Calculated properties

PBE+U run on Co3Nb2O8 (C2/c) finished: lattice constant a = 9.044 Å, lattice constant b = 8.490 Å, lattice constant c = 9.677 Å, β of the conventional cell = 116.0 °
GGA-PBE run on MgCuO2 (R-3m) finished: density = 5.125 g/cm³, mean distance to the nearest neighbour = 2.121 Å, lattice constant a = 3.033 Å, lattice constant c = 14.62 Å, shortest distance from Cu to another atom = 2.159 Å
rSCAN run on Mg2TlAl (F-43m) finished: formation energy = 0.16 eV/atom
rSCAN run on SnGeSi6 (P-42m, #111), +1.5% uniaxial strain parallel to [110] finished: calculated smallest direct gap = 0.326 eV
GGA-PBEsol run on Sr3Ca3Au2ZnHg (Amm2, #38) finished: longest distance from Au to its first shell of neighbours = 3.377 Å
GGA-PBE run on Rb5Hg3 intermetallic (P3m1, #156) finished: density of states within about 0.2 eV of the Fermi level = 0.657 states/eV per atom
LDA run on WVF6Cl2 (Fm-3m, #225) finished: net magnetic moment = 0.29 μB/atom
r2SCAN+rVV10 run on W4Se7Te (Pm, #6) finished: calculated smallest direct gap = 1.260 eV
GGA-PBE run on thulium manganese antimonide (Tm12Mn5Sb) (Immm, #71) finished: volume = 24.0 Å³/atom
GGA-PBE run on hafnium molybdenum nitride (HfMoN2) (P-3m1, #164), (0001) biaxial strain, ε = -4.5% finished: lattice constant a = 2.827 Å, lattice constant c = 5.926 Å, density = 12.24 g/cm³, mean distance to the nearest neighbour = 2.186 Å, shortest distance from Hf to its first shell of neighbours = 2.243 Å, longest distance from Hf to its first shell of neighbours = 2.243 Å
RPBE run on Na2MgHg intermetallic (P63/mmc, #194) (remark: without LO-TO splitting) finished: highest zone-center phonon frequency = 175 cm-1
GGA-PBE run on rhenium technetium boride (ReTcB4) (C2/m, #12), (001) biaxial strain, ε = +1.5% finished: density of states within about 0.4 eV of the Fermi level = 0.226 states/eV per atom
LDA run on tungsten molybdenum oxide (WMoO6) (Cmm2, #35) finished: calculated band gap = 1.06 eV
GGA-PBEsol run on tetragonal MoO2 (remark: doubtful: the cells may be in different spin or electronic states, so their differences needn't come from the stated change) finished: volume = 11.2 Å³/atom; vs measured: volume = 11.02 Å³/atom (diffraction)
PBE0@PBE run on barium mercury fluoride (BaHgF4) (R-3m, #166), at 8 GPa finished: calculated smallest direct gap = 5.423 eV
GGA-PBE run on zirconium selenide (ZrSe2) (P-3m1, #164) (remark: doubtful: so small a gap may close between the k-points) finished: calculated band gap = 0.02 eV; vs measured: band gap = 1.18 eV
HSE06@PBE run on GeO2 (C2221, #20) finished: calculated smallest direct gap = 5.142 eV; vs measured: GeO2 (rutile, P42/mnm): band gap = 4.68 eV (10 K, optical absorption)
GGA-PBEsol run on HfZr2NbN4 (Cmmm), +2.25% biaxial strain in the (001) plane, other dimensions held finished: mean distance to the nearest neighbour = 2.261 Å, shortest distance from Nb to its first shell of neighbours = 2.306 Å, longest distance from Nb to its first shell of neighbours = 2.340 Å
optB88-vdW run on ScGaN2 (R-3m), +0.5% biaxial strain in the (10-10) plane finished: volume = 10.7 Å³/atom
optB88-vdW run on scheelite-type HfGeO4 finished: mean electron effective mass = 0.75 m_e
GGA-PBEsol run on titanium molybdenum selenide (TiMo2Se6), ultrathin sheet, using the TiMo2S6 cell parameters finished: density of states within about 0.2 eV of the Fermi level = 0.379 states/eV per atom
MACE-MPA-0 (machine-learned potential) run on MgZnHfSiO6 (R3, #146) finished: elastic constant C44 = 47.34 GPa, Poisson's ratio (Hill average) = 0.295, longitudinal speed of sound in a polycrystal = 6.159 km/s, transverse speed of sound in a polycrystal = 3.320 km/s, elastic Debye temperature = 506.9 K
GGA-PBE run on cadmium gallium nitride (Cd3GaN) (Pm-3m, #221) (remark: without LO-TO splitting) finished: highest zone-center phonon frequency = 332 cm-1
GGA-PBEsol run on PbCdS2 (P3m1), on the lattice of PbCdSe2 (remark: doubtful) finished: hole mass (harmonic mean over directions) = 0.856 m_e
PBE+U run on cesium rubidium vanadium fluoride (CsRbVF6) (Cmcm, #63) finished: largest spin moment on one atom = 0.980 μB
GGA-PBE run on Hf2ZrSiO8 (Cm), at 2.5 GPa (remark: doubtful) finished: hole mass (harmonic mean over directions) = 2.463 m_e
rev-vdW-DF2 run on W2SSe3 (P3m1), +1% uniaxial strain along [1-100], other dimensions held finished: calculated smallest direct gap = 1.257 eV
GGA-PBE run on SrPbMn4O6 (Cmmm) finished: net magnetic moment = 1.27 μB/atom
vdW-DF-C09 run on Pt4S3Se3Te2 (Pm), +4.5% uniaxial strain along [100] finished: calculated band gap = 0.00 eV
MS2 run on CrMoB8 (C2/m) finished: density of states within about 0.2 eV of the Fermi level = 0.110 states/eV per atom
GGA-PBEsol run on Hg2PCl (P3m1, #156) finished: density of states within about 0.2 eV of the Fermi level = 0.156 states/eV per atom
GGA-PBE run on NaBiHf2O6 (I-42m) (remark: doubtful) finished: hole mass (harmonic mean over directions) = 1.481 m_e